ordered HgS₀.₅Se₀.₅ (P6₃mc) by DFT (PBE) → average volume per atom 28.9 Å³ per atom
Ga3PAs2 (P3m1), +0.75% biaxial strain in the (0001) plane by GW (G0W0 from PBEsol) (remark: doubtful: the k-mesh, or the interpolation on it, may be too coarse) → calculated E_g^dir 1.095 eV
MgCd₂Zn₃O₆ (P3m1) by DFT (PBE) → lattice parameter a 3.388 Å, c-axis length 16.68 Å, theoretical density 5.420 g/cc, mean nearest-neighbour (NN) spacing 2.025 Å
RbPb₂PBr₂ (P-6m2) by DFT (PBE) → C33 57.11 GPa, C44 16.13 GPa, Poisson's ratio (Voigt–Reuss–Hill average) 0.298, aggregate compressional wave velocity V_P 2.782 km/s, transverse sound velocity v_t of the polycrystalline aggregate 1.492 km/s, Debye temperature from elastic constants 153.8 K
In₆PAs₅ (P3m1) by GFN1-xTB (tight binding) → average volume per atom 27.9 Å³ per atom
NbP (I4₁md), -3% (110) biaxial strain by DFT (PBEsol) → softest optical mode frequency at q = 0 (negative if unstable) 186.8 cm⁻¹
HgTaSeS₂, sheet by LAK → CBM depth below vacuum 4.37 eV
CaPbTi₂O₆ (P4/mmm), at a pressure of 8 GPa by GW (G0W0 from PBE) → calculated bandgap energy 3.12 eV
SnSSe (C2/m) by PBE+D3(BJ) (remark: doubtful) → m_e* 0.33 m_e
Na₃Fe₃TiO₈ (P2/m) by PBE+U → average volume per atom 11.7 Å³ per atom
YInAs₄Al₂N₈ (Cm) by DFT (PBE) → avg. NN distance at the As site (4 neighbors) 2.110 Å
LaCuOS (P4/nmm) by r2SCAN meta-GGA → average volume per atom 16.9 Å³ per atom; vs lab value: volume = 17.00 Å³/atom (diffraction)
Ta₂TiC₂ (R-3m), with the lattice vectors of Ta₂VC₂ by PW91 → DOS at E_F 0.221 states/eV per atom
ordered Si₁.₅Ge₀.₅C (I-4m2) by PET-MAD-S 1.6 (machine-learned potential) → C44 134.2 GPa
Sn₄ZrGe₃ (P3m1) by SevenNet-l3i5 (machine-learned potential) → ΔH_f 0.15 eV atom⁻¹
Ge₃As₄ (Fd-3m) by SevenNet-0 (machine-learned potential) → ΔH_f 0.09 eV atom⁻¹
Hf₂RuNiSi₂ (R-3m), at a pressure of 3 GPa by DFT (PBE) (remark: doubtful) → density of states within about 0.2 eV of the Fermi energy 0.270 states/eV per atom
Zn2SnGeO6 (R3) by MACE-MPA-0 (machine-learned potential) → Voigt–Reuss–Hill shear modulus 82.38 GPa, Hill Young's modulus E_H 215.1 GPa, C11 323.1 GPa, C12 144.9 GPa, C13 116.0 GPa, C33 269.8 GPa
Cd₂ZnTe₃ (I-4m2), uniaxially strained by -3% along [001] by DFT-LDA → m_e* 0.06 m_e
ordered Ge₀.₂₅Si₀.₇₅O₂ (Cmmm) by DFT (PBE) → longest Ge bond length in the first coordination shell 1.925 Å
half-Heusler LiMgP by PBE+D3 → average volume per atom 17.8 Å³ per atom
α-Li₃N, -1% (0001) biaxial strain by DFT (PBEsol) → softest optical mode frequency at q = 0 (negative if unstable) -103.3 cm⁻¹, mean high-frequency relative permittivity 5.936, zero-frequency electronic refractive index (directional average) 2.436; vs lab value: unstrained Li3N (P6/mmm): refractive index = 2.12 (at 589 nm, only one index listed)
ordered Ge₀.₃₁₂₅Si₀.₆₈₇₅ (Pm), +1% (010) biaxial strain by DFT (PBE) → elastic strain energy 2.263 meV atom⁻¹, half-trace of the in-plane stress tensor (compression negative) 1.791 GPa
Ga₃AlN₃P (P3m1) by PET-OMAD-S (machine-learned potential) → Voigt–Reuss–Hill shear modulus 69.48 GPa, Hill Young's modulus E_H 179.4 GPa, C11 229.4 GPa, C12 107.6 GPa, C13 81.41 GPa, C33 291.0 GPa
half-Heusler MgPtSb by DFT (PBEsol) → theoretical density 9.184 g/cc, mean nearest-neighbour (NN) spacing 2.716 Å, lattice parameter a 6.272 Å, avg. NN distance at the Mg site (4 neighbors) 2.716 Å; vs lab value: a = 6.263 Å (filled zincblende type)
ordered Al₀.₇₅In₀.₂₅N (Amm2), ordered variant in Imm2 by r2SCAN meta-GGA → theoretical density 4.495 g/cc, mean nearest-neighbour (NN) spacing 1.917 Å, lattice parameter a 3.193 Å, b lattice parameter 6.420 Å, c-axis length 9.077 Å
Ta2MoC3 (I4/mmm) by DFT (PBE) → average volume per atom 11.0 Å³ per atom
ordered In₀.₂₅Ga₀.₇₅Se (P3m1), +1% (0001) biaxial strain by PBE+D3(BJ) → perpendicular strain ε_⊥ along the (0001) normal -0.682 %
CuZn5O6 (P3m1) by r2SCAN meta-GGA (remark: doubtful) → density of states within about 0.4 eV of the Fermi energy 0.188 states/eV per atom, DOS spin polarization near E_F -79.49 %, maximum spin magnetic moment on a single atom 0.601 μ_B
NbMoSe₄, sheet by r2SCAN meta-GGA → density of states within about 0.2 eV of the Fermi energy 0.534 states/eV per atom
B₃PAsSb (Imm2) by r²SCAN+rVV10 → m_e* 0.33 m_e
MgMnZnN3 (Cc), spins alternating (001) planes by optB88-vdW → maximum spin magnetic moment on a single atom 1.316 μ_B